First-principles data

| crystal | symmetry | functional | remark | result | expt. |
|---|---|---|---|---|---|
| cubic Na₆BaI₈ | Fm3̄m | r²SCAN+rVV10 | - | conduction-band effective mass 0.30 m_0 | - |
| monoclinic YbGeBr₄ | P2/m | r²SCAN+rVV10 | - | conduction-band effective mass 0.79 m_0 | - |
| AgMnP2S6 | C2 | r²SCAN+rVV10 | elastically unstable | stiffness coefficient c11 105 GPa; stiffness coefficient c12 38.9 GPa; stiffness coefficient c13 7.1 GPa; stiffness coefficient c22 93.6 GPa; stiffness coefficient c23 7.1 GPa; stiffness coefficient c33 33.5 GPa | - |
| hexagonal KRhO₂ | P6₃/mmc | r2SCAN | - | E_hull 0.0 meV/atom; atomization energy per atom 4.27 eV atom⁻¹; mass density 5.75 g/cm^3 | - |
| SmIr2Ge2 | P4/nmm | r2SCAN | - | shear modulus 56.5 GPa; Young's modulus of elasticity 153 GPa; Poisson's ratio σ 0.35; mass density 12.5 g/cm^3; bulk modulus 173 GPa; elastic anisotropy (universal index) 0.04 | - |
| orthorhombic Sc₇AsS₅ | Cmcm | HSE06 | - | max. abs. magnetic moment per Sc atom (within atomic spheres) 0.11 Bohr magnetons | - |
| tetragonal V₂Rh₉Ir | P4/mmm | r2SCAN | - | real part of the dielectric constant at a wavelength of 633 nm -22; dielectric loss factor ε″ at 633 nm wavelength 52 | - |
| hexagonal La₂IrPdP₂ | P6̄m2 | r2SCAN | - | Ir–P nearest-neighbor distance 2.41 Å; Pd–P nearest-neighbor distance 2.41 Å; La–Ir nearest-neighbor distance 3.16 Å | - |
| orthorhombic Ta₆Mo₅Si | Immm | r2SCAN | - | PDOS(EF) of tantalum 5d orbitals per eV per atom of Ta 0.37; PDOS(EF) of molybdenum 4d orbitals per eV per atom of Mo 0.47; PDOS(EF) of silicon 3p orbitals per eV per atom of Si 0.23 | - |
| rhombohedral LaAlO₃ | R3̄c | r2SCAN | - | mass density 6.51 g/cm^3 | density = 6.51 g/cm³ (pseudocubic perovskite, single crystal, 298 K) |
| Nb2SiS10 | P21212 | r²SCAN+rVV10 | - | net magnetic moment μ 0.00 Bohr magnetons per atom | - |
| Ba2Mg3AlGe4 | P-4m2 | r2SCAN | - | unscreened free-electron (Drude) plasma energy 4.45 eV; lowest of the three principal unscreened plasma energies 0.80 eV; lowest bulk plasmon energy 12.02 eV; absorptance averaged over the solar spectrum in the opaque limit 49 %; fraction of daylight transmitted by a 10-nm-thick film 26 %; width of the energy range where the principal components of Re ε differ in sign 0.84 eV | - |
| orthorhombic HfFeGa₂ | Pnma | r2SCAN | - | mean atomic volume 15.4 Å³ per atom | volume = 15.50 Å³/atom (diffraction) |
| triclinic C₁₂H₉NO₄ | P1̄ | r²SCAN+rVV10 | - | conduction-band effective mass at 2° to the b direction 3.1 m_0; effective electron mass at 9° to the a* axis 43 m_0 | - |
| tetragonal Ca₂LaAgF₈ | I4/mmm | r2SCAN | - | electron density-of-states effective mass 0.63 m_0; conduction band effective density of states Nc at 300 K 1.3e+19 per cm³; E_CB2 − E_CB1 0.91 eV; mh 15 m_0; hole density-of-states effective mass 22 m_0; VB effective density of states at 300 K 2.6e+21 per cm³ | - |
| orthorhombic La₄NiGa₃ | Pmm2 | r2SCAN | - | ⟨q_Bader⟩(La) 1.16 e; ⟨q_Bader⟩(Ni) -1.18 e; ⟨q_Bader⟩(Ga) -1.16 e | - |
| monoclinic C₁₂H₁₈ClNO₂ | P2₁ | r²SCAN+rVV10 | - | ⟨q_Bader⟩(C) 0.18 e; ⟨q_Bader⟩(H) 0.12 e; ⟨q_Bader⟩(O) -1.19 e; ⟨q_Bader⟩(N) -1.16 e; ⟨q_Bader⟩(Cl) -0.75 e | - |
| tetragonal Ti₈ON₄ | P4̄m2 | r2SCAN | - | interband ε2 at 0.5 eV 71; interband ε2 at 0.75 eV 58; interband ε2 at 1 eV 46; interband ε2 at 1.25 eV 35; interband ε2 at 1.5 eV 29; interband ε2 at 2 eV 18 | - |
| monoclinic K₂CoCl₂F₂ | C2/m | r²SCAN+U | - | formation energy from the elements -2.25 eV atom⁻¹ | - |
| cubic TlCu₆O₈Br | Fm3̄m | r2SCAN | - | R at λ = 450 nm 31 %; R at λ = 550 nm 32 %; R at λ = 633 nm 28 %; R at λ = 650 nm 27 % | - |
| tetragonal YRh₅InAs₂ | P4/mmm | r2SCAN | - | D(EF) 0.54 per eV per atom | - |
| ScHf3 | P63/mmc | r2SCAN | - | stiffness coefficient c11 180 GPa; stiffness coefficient c12 52.5 GPa; stiffness coefficient c13 54.1 GPa; stiffness coefficient c33 177 GPa; stiffness coefficient c44 57.8 GPa | - |
| orthorhombic CrI₂ | - | r²SCAN+U+rVV10 | - | E_hull 0.0 meV/atom; mass density 5.02 g/cm^3; E_form (SOC) -0.553 eV atom⁻¹ | formation enthalpy = -159 kJ/mol (orthorhombic); CrI2 (phase not stated): density = 5.2 g/cm³ |
| orthorhombic Mg₅Au₂Sn₂ | Cmce | r2SCAN | - | Bader volume averaged over Mg sites 7.0 Å^3; Bader volume averaged over Au sites 36.6 Å^3; Bader volume averaged over Sn sites 44.6 Å^3 | - |
| ScFe4Si2 | Pnnm | r2SCAN | - | mean atomic volume 13.2 Å³ per atom | - |
| hexagonal TaCoNi₄ | P6/mmm | r2SCAN | - | Curie point temperature 177 K; MFA critical temperature Tc 238 K; θCW 238 K; magnon bandwidth 169 meV | - |
| rhombohedral RbIBrF | R3m | HSE06 | - | theoretical E_gap 2.94 eV | - |
| tetragonal Sr₂GaBi₅ | I4mm | r²SCAN+rVV10 | - | ωp 5.34 eV; rms Fermi velocity ⟨v_F²⟩^(1/2) 7.88 ×10⁵ m/s; figure of merit ρ0λ 14.9 ×10⁻¹⁶ Ω m²; minimum plasma frequency 4.29 eV; largest principal plasma frequency 5.79 eV; ρλ product along the best axis 12.8 ×10⁻¹⁶ Ω m² | - |
| RbUO3I | P21/m | r²SCAN shifted to the HSE06 gap + spin-orbit coupling | - | refractive index for 589 nm light polarised at an angle of 15° to the a-axis 1.96; n(589 nm) at 28° from c 2.38; refractive index for 589 nm light polarised parallel to the b-axis 2.46 | - |
| Ca2In5Sn5 | P-1 | r2SCAN | - | unscreened free-electron (Drude) plasma energy 4.90 eV; lowest of the three principal unscreened plasma energies 4.13 eV; lowest bulk plasmon energy 12.17 eV; −Re(ε)/Im(ε) at a wavelength of 633 nm 0.95; absorptance averaged over the solar spectrum in the opaque limit 22 %; fraction of daylight transmitted by a 10-nm-thick film 18 % | - |
| hexagonal YRu₃Si₂ | P6/mmm | r2SCAN | - | yttrium 4d occupation number per atom 1.9; centre of gravity of the occupied Y 4d states with respect to the Fermi energy -2.27 eV; ruthenium 4d occupation number per atom 7.5; centre of gravity of the occupied Ru 4d states with respect to the Fermi energy -2.50 eV; silicon 3p occupation number per atom 2.6; centre of gravity of the occupied Si 3p states with respect to the Fermi energy -4.00 eV | - |
| rhombohedral RbTl₂YCl₆ | R3 | r²SCAN shifted to the HSE06 gap + spin-orbit coupling | - | photon energy at which the direct absorption coefficient reaches 1 μm⁻¹ 4.99 eV; theoretical blueshift of the absorption onset from the bandgap 0.12 eV; photon energy at which the direct absorption coefficient reaches 10 μm⁻¹ 5.11 eV; α_direct at λ = 589 nm 0.00 per μm; ideal solar conversion efficiency of a 0.5 micron thick PV cell without phonon-assisted absorption 0.0 % | - |